DFT results

Task: estimate the r2SCAN result for BiInO3 (bismuth indate) in Pnma.
Answer: polycrystalline shear modulus in the Voigt-Reuss-Hill approximation 60.23 GPa, Young's modulus (Voigt–Reuss–Hill average) 159.3 GPa, Poisson's ratio from the Hill-averaged bulk and shear moduli 0.322, longitudinal acoustic velocity (polycrystalline average) 5.063 km/s and speed of sound (shear waves, polycrystal) 2.594 km/s

Q: What does PET-OMat-S (machine-learned potential) give for Al6 Co1 Pt1 Ru4 in P4/mmm?
A: The polycrystalline shear modulus in the Voigt-Reuss-Hill approximation is 95.09 GPa, the Young's modulus (Voigt–Reuss–Hill average) is 244.0 GPa, the elastic modulus C11 is 277.4 GPa, the elastic modulus C12 is 144.6 GPa, the elastic modulus C13 is 133.3 GPa and the elastic modulus C33 is 311.9 GPa.

Task: estimate the PBEsol result for Cd1 Pb5 S3 Se3 in P4/mmm.
Answer: polycrystalline shear modulus in the Voigt-Reuss-Hill approximation 28.80 GPa, Young's modulus (Voigt–Reuss–Hill average) 73.75 GPa, elastic modulus C11 95.49 GPa, elastic modulus C12 56.97 GPa, elastic modulus C13 16.57 GPa and elastic modulus C33 132.4 GPa

Task: estimate the PET-OMat-S (machine-learned potential) result for Ni1 Pt1 Ru2 Si4 in Amm2.
Answer: polycrystalline shear modulus in the Voigt-Reuss-Hill approximation 68.64 GPa, Young's modulus (Voigt–Reuss–Hill average) 184.2 GPa, Poisson's ratio from the Hill-averaged bulk and shear moduli 0.342, longitudinal acoustic velocity (polycrystalline average) 5.667 km/s, speed of sound (shear waves, polycrystal) 2.780 km/s and elastic Debye temperature θ_D 392.5 K

Task: estimate the EAM (force field) result for Mg3 Ti5 in Cmmm.
Answer: polycrystalline shear modulus in the Voigt-Reuss-Hill approximation 29.55 GPa, Young's modulus (Voigt–Reuss–Hill average) 81.03 GPa, Poisson's ratio from the Hill-averaged bulk and shear moduli 0.371, longitudinal acoustic velocity (polycrystalline average) 6.555 km/s, speed of sound (shear waves, polycrystal) 2.967 km/s and elastic Debye temperature θ_D 371.3 K

Task: estimate the PBEsol result for Ca3 O1 Zn1 in Pm-3m (remark: doubtful).
Answer: polycrystalline shear modulus in the Voigt-Reuss-Hill approximation 34.52 GPa, Young's modulus (Voigt–Reuss–Hill average) 84.53 GPa, elastic modulus C11 85.38 GPa, elastic modulus C12 34.00 GPa, Poisson's ratio from the Hill-averaged bulk and shear moduli 0.224 and longitudinal acoustic velocity (polycrystalline average) 5.603 km/s

Task: estimate the PET-OMat-S (machine-learned potential) result for Ag1 Co2 in I4/mmm.
Answer: polycrystalline shear modulus in the Voigt-Reuss-Hill approximation 53.08 GPa, Young's modulus (Voigt–Reuss–Hill average) 140.2 GPa, elastic modulus C11 204.6 GPa, elastic modulus C12 76.16 GPa, elastic modulus C13 111.7 GPa and elastic modulus C33 166.2 GPa

Q: What does SevenNet-0 (machine-learned potential) give for Ca2 Ir4 Si3 Ta1 in P-4m2?
A: The polycrystalline shear modulus in the Voigt-Reuss-Hill approximation is 37.58 GPa, the Young's modulus (Voigt–Reuss–Hill average) is 104.8 GPa, the elastic modulus C11 is 200.3 GPa, the elastic modulus C12 is 146.3 GPa, the elastic modulus C13 is 142.1 GPa and the elastic modulus C33 is 237.7 GPa.

Q: What does GFN1-xTB (tight binding) give for Pb4 Se1 Sn1 Te4 in I4/mmm?
A: The polycrystalline shear modulus in the Voigt-Reuss-Hill approximation is 48.85 GPa, the Young's modulus (Voigt–Reuss–Hill average) is 125.3 GPa, the elastic modulus C11 is 163.5 GPa, the elastic modulus C12 is 140.5 GPa, the elastic modulus C13 is -17.08 GPa and the elastic modulus C33 is 322.4 GPa.

Q: What does PET-OMAD-S (machine-learned potential) give for Ge1 Pd7 in Fm-3m?
A: The polycrystalline shear modulus in the Voigt-Reuss-Hill approximation is 39.35 GPa, the Young's modulus (Voigt–Reuss–Hill average) is 110.2 GPa, the elastic modulus C11 is 207.6 GPa, the elastic modulus C12 is 170.8 GPa, the elastic modulus C44 is 65.08 GPa and the Poisson's ratio from the Hill-averaged bulk and shear moduli is 0.400.

Task: estimate the PET-OMat-S (machine-learned potential) result for Pb8 S5 Se3 in C2/m (C2/m order with 46% unlike pairs).
Answer: polycrystalline shear modulus in the Voigt-Reuss-Hill approximation 24.75 GPa, Young's modulus (Voigt–Reuss–Hill average) 63.47 GPa, energy measured from that of the Cm ordering with an unlike-pair fraction of 42% -0.700 meV per atom, Poisson's ratio from the Hill-averaged bulk and shear moduli 0.282, longitudinal acoustic velocity (polycrystalline average) 3.282 km/s and speed of sound (shear waves, polycrystal) 1.808 km/s

Task: estimate the EAM (force field) result for Fe2 Ni4 Pt1 in Imm2.
Answer: polycrystalline shear modulus in the Voigt-Reuss-Hill approximation 57.06 GPa, Young's modulus (Voigt–Reuss–Hill average) 153.8 GPa, Poisson's ratio from the Hill-averaged bulk and shear moduli 0.347, longitudinal acoustic velocity (polycrystalline average) 4.664 km/s, speed of sound (shear waves, polycrystal) 2.255 km/s and elastic Debye temperature θ_D 334.8 K

Q: What does PET-MAD-S 1.6 (machine-learned potential) give for Au4 Mg3 Zr2 in P-3m1?
A: The polycrystalline shear modulus in the Voigt-Reuss-Hill approximation is 22.46 GPa, the Young's modulus (Voigt–Reuss–Hill average) is 62.05 GPa, the Poisson's ratio from the Hill-averaged bulk and shear moduli is 0.382, the longitudinal acoustic velocity (polycrystalline average) is 3.425 km/s, the speed of sound (shear waves, polycrystal) is 1.499 km/s and the elastic Debye temperature θ_D is 188.0 K.

Q: What does PET-OMAD-S (machine-learned potential) give for Pb3 S3 Sn2 Te2 in R3m?
A: The polycrystalline shear modulus in the Voigt-Reuss-Hill approximation is 22.70 GPa, the Young's modulus (Voigt–Reuss–Hill average) is 58.74 GPa, the Poisson's ratio from the Hill-averaged bulk and shear moduli is 0.294, the longitudinal acoustic velocity (polycrystalline average) is 3.276 km/s, the speed of sound (shear waves, polycrystal) is 1.770 km/s and the elastic Debye temperature θ_D is 194.3 K.

Task: estimate the r2SCAN result for Cs5AuAs2 in R-3m.
Answer: polycrystalline shear modulus in the Voigt-Reuss-Hill approximation 6.04 GPa, Young's modulus (Voigt–Reuss–Hill average) 16.20 GPa, elastic modulus C11 29.45 GPa, elastic modulus C12 15.37 GPa and elastic modulus C13 6.00 GPa

Q: What does r2SCAN give for Fe3Si in Fm-3m (remark: doubtful)?
A: The polycrystalline shear modulus in the Voigt-Reuss-Hill approximation is 48.43 GPa, the Young's modulus (Voigt–Reuss–Hill average) is 133.1 GPa and the Poisson's ratio from the Hill-averaged bulk and shear moduli is 0.374.
Measurements on it find a shear modulus of 88 GPa (experimental value quoted from Rausch and Kayser) and a Young's modulus of 200 GPa (polycrystal, 293 K, flexural resonance).